According to HSE06, BiMgCs (space group P4/nmm) has a calculated Eg^dir of 1.10 eV.
At the HSE06 level, ordered Cs₀.₅Rb₀.₅Si (space group C2/c) shows a calculated Eg^dir of 2.07 eV and a calculated E_gap with SO coupling of 1.89 eV.
At the HSE06 level, alpha-MnS shows a calculated Eg^dir of 3.46 eV.
According to HSE06+D3, La₂TeS₂ (space group Pnma) has a calculated Eg^dir of 0.63 eV, a calculated E_gap with SO coupling of 0.44 eV, a ρ of 5.93 g/cm³ and a decomposition energy ΔEd (compound minus competing phases) of 10 meV per atom.
According to HSE06, GGG (Ga₅Gd₃O₁₂) has a calculated Eg^dir of 5.17 eV. Experiment gives it a band gap of 5.66 eV (single crystal, spectroscopic ellipsometry and transmittance).
According to HSE06, NaAlHfO4 (space group Pnma) has a calculated Eg^dir of 5.57 eV, a calculated E_gap with SO coupling of 5.57 eV, a ρ of 5.84 g/cm³ and a decomposition energy ΔEd (compound minus competing phases) of 110 meV per atom.
At the HSE06 level, Zn₄Ba₄Ge₁₉ (space group I-43m) shows a calculated Eg^dir of 0.57 eV and a calculated E_gap with SO coupling of 0.54 eV.
According to HSE06, YInSe2 (space group R-3m) has a calculated Eg^dir of 2.10 eV and a calculated E_gap with SO coupling of 1.22 eV.